Computed values

InNaBr₄ [P3m1] by LDA => G_VRH 9.94 GPa, VRH Young's modulus 27.05 GPa, elastic stiffness c11 42.89 GPa, elastic stiffness c12 23.50 GPa, elastic stiffness c13 28.07 GPa, elastic stiffness c33 48.07 GPa
Sc4AlN5 [I4/mmm] by PBE (remark: without LO-TO splitting) => top zone-centre optical mode 743 cm⁻¹
Cu₂AsBr [P3m1] by PET-OMAD-S (machine-learned potential) (remark: doubtful: it includes the strain energy of another functional's geometry) => formation energy per atom -0.02 eV per atom
Fe2CoPt [P2/m] by PET-OMat-S (machine-learned potential) => G_VRH 70.00 GPa, VRH Young's modulus 183.0 GPa, VRH Poisson's ratio 0.307, vL (polycrystal) 4.595 km s⁻¹, polycrystalline transverse sound velocity 2.423 km s⁻¹, θD from the mean sound velocity 345.4 K
Sr2SnS4 [Ama2] by rSCAN => computed smallest valence-to-conduction band gap at the same k-point 2.906 eV
Sc₂CdS₄ [I4̄] by PBE => formation energy per atom -1.34 eV per atom
C15 Fe₂Sc by PBE => mean atomic volume 14.0 Å^3/atom [lab value: volume = 14.53 Å³/atom (diffraction)]
NiMnLa₂O₆ [Fm3̄m] by PBE => a-axis lattice constant 7.744 Å, ρ_calc 6.971 g/cc, avg. NN distance rNN 2.074 Å
CoIrSi₂ [P2₁] by MACE-MPA-0+D3(BJ) (machine-learned potential) => mean atomic volume 11.8 Å^3/atom
InBiO₃ [C2/m] by PBEsol => average of the 6 shortest interatomic distances from the Bi site 2.422 Å
MoSn3S8 [R-3m], +1% biaxial strain in the (0001) plane by PBE => (0001) out-of-plane strain -0.398 %
CoSe [P6₃/mmc], -1.2% strain applied along the [0001] axis by PBEsol => a-axis lattice constant 3.562 Å, c lattice constant 5.042 Å, ρ_calc 8.265 g/cc, avg. NN distance rNN 2.412 Å, shortest center-to-vertex distance in the Co coordination polyhedron 2.412 Å, longest Co–neighbour distance in the first coordination sphere 2.521 Å [lab value: unstrained CoSe (NiAs type, P63/mmc): a = 3.63, c = 5.3 Å; unstrained CoSe (freboldite, P63/mmc): density = 7.56 g/cm³ (X-ray density)]
brookite (TiO₂), -0.8% (010) biaxial strain by Buckingham (force field) => mean atomic volume 10.5 Å^3/atom [lab value: unstrained TiO2 (Pbca): volume = 10.72 Å³/atom (diffraction)]
Co₂RuIr [P4/mmm] by PBE => lowest q = 0 optical phonon frequency ν_opt (minus sign if imaginary) 142.9 cm⁻¹
MoTa₃ [P2/m] by PET-MAD-S 1.6 (machine-learned potential) => formation energy per atom -0.07 eV per atom
Ti₃HfSi₂Ge₂ [Pmm2] by WC => formation energy per atom -0.53 eV per atom
TaCrN2 [P4/mmm], +3% biaxial strain in the (001) plane by PBEsol => mean atomic volume 10.2 Å^3/atom
Ca2NiVO6 [Fm-3m] by PBE+U => magnetic moment per atom 0.12 μ_B/atom
VPbNAs [P3m1] by LDA => D(E) averaged from about 0.2 eV below to about 0.2 eV above EF 0.645 states/eV per atom, mean Fermi velocity ⟨vF⟩ 4.749 10⁵ m/s, spin polarisation in the vicinity of the Fermi level 15.82 %, maximum atom-resolved spin moment 0.828 μ_B
BiAgO₂ [R3̄m] by vdW-DF-cx (remark: without LO-TO splitting) => top zone-centre optical mode 541 cm⁻¹
cubic LaH₃, -0.5% strain applied along the [110] axis by PBE => ρ_calc 5.459 g/cc, avg. NN distance rNN 2.410 Å, shortest center-to-vertex distance in the La coordination polyhedron 2.411 Å, longest La–neighbour distance in the first coordination sphere 2.412 Å, average transverse strain 0.211 % [lab value: unstrained LaH3 (face-centred cubic, Fm-3m): density = 5.36 g/cm³]
VTa₂C₃ [C2/c] by PET-OMat-S (machine-learned potential) => polycrystalline transverse sound velocity 3.871 km s⁻¹, θD from the mean sound velocity 581.8 K
In2GaAl2Sb5 [Imm2] by PET-OMat-S (machine-learned potential) => formation energy per atom -0.12 eV per atom
In₂Co₃Te₂ [R3̄m], spin-paired calculation by PBE (remark: doubtful: it includes the strain energy of another functional's geometry) => ΔE vs. the FM-initialized calculation 29.60 meV per Co atom